Computed values

Within r²SCAN+rVV10, Li2Ti4O9 [P-3c1] is found to have a lattice thermal conductivity in its best direction at 300 K by the Boltzmann equation in r2SCAN of 4.80 W/(m K).

Within HSE06, zircon-type NbBO4 (temperature: 300) is found to have a lattice thermal conductivity along c at 300 K by the Boltzmann equation in HSE06 of 49.72 W/(m K).

Within HSE06, ZnCN2 (zinc cyanamide) [I-42d] is found to have a theoretical band gap of 4.94 eV. In experiments on ZnCN2 (I-42d), the band gap is 4.32 eV (indirect gap).

a (01-18)-oriented Sr2GaSbO6 surface [R-3] was studied in r²SCAN, where its surface energy equals 1.51 J/m².

Within r²SCAN, RhAl5 [I4/mcm] is found to have an energy of formation of -0.46 eV per atom.

The (210) surface of MnFe3 [Pm-3n] was studied in r²SCAN, where its surface energy equals 2.44 J/m².

Within r²SCAN, a (112)-oriented BaCu2Sb2 surface [P4/nmm] is found to have a surface energy of 0.54 J/m².

Within r²SCANh, ZnAlSbTe [R3m] is found to have a volume of 28.9 Å³ per atom.

LaCdAsO [P4/nmm] (temperature: 300, bands: hse06, carriers: holes, doping: 19) was studied in perturbation theory (r²SCAN), where its electronic permittivity, as AMSET was given it equals 9.1.

In4Se3S2 [C2/m] was studied in r²SCAN+rVV10, where its bulk modulus equals 51 GPa.

Within r²SCAN, SrAg5 [P6/mmm] is found to have a volume of 21.6 Å³ per atom. As measured, SrAg5 (P6/mmm) has a volume of 21.29 Å³/atom (diffraction).

Within HSE06, CdInAsS [R3m] is found to have a theoretical least direct gap of 0.86 eV, a density of 5.12 g/cm³ and an energy above competing phases of 21 meV/atom.

Mg2AgAlPo4 [I-42m] (temperature: 300) was studied in Boltzmann equation in PET-MAD, on a structure that the potential relaxed and DFT didn't, where its share of the lattice thermal conductivity that is tunnelling between modes at 300 K by the Boltzmann equation in a learned potential equals 2.00 %, its share of the heat-carrying phonons' scattering that is by four-phonon collisions at 300 K by the Boltzmann equation in a learned potential equals 21.0 %, its free path beyond which half of the heat is carried at 300 K by the Boltzmann equation in a learned potential equals 93.7 nm, its lattice thermal conductivity along a at 300 K by the Boltzmann equation in a learned potential equals 2.70 W/(m K), its lattice thermal conductivity along b at 300 K by the Boltzmann equation in a learned potential equals 2.70 W/(m K) and its lattice thermal conductivity along c at 300 K by the Boltzmann equation in a learned potential equals 2.93 W/(m K).

Within r²SCAN, WAl5 [P6322] is found to have a ratio of the second-greatest to the greatest of the three principal plasma energies of 1, a share of sunlight that a flat surface absorbs of 45 %, a transmittance of daylight through a film 200 nm thick of 0.00 %, a plasmonic quality −ε1/ε2 at 555 nm of 0.00, a reflectance at 555 nm of 56 % and a contrast of the reflectance between polarisations at 555 nm of 15 points.

PrRhIn4 [Pmma] was studied in r²SCAN+rVV10, where its volume equals 22.8 Å³ per atom.

a (21-3)-oriented Ta3Ni7 surface [P-1] (spin polarization neglected) was studied in r²SCAN+rVV10, where its surface energy equals 3.01 J/m².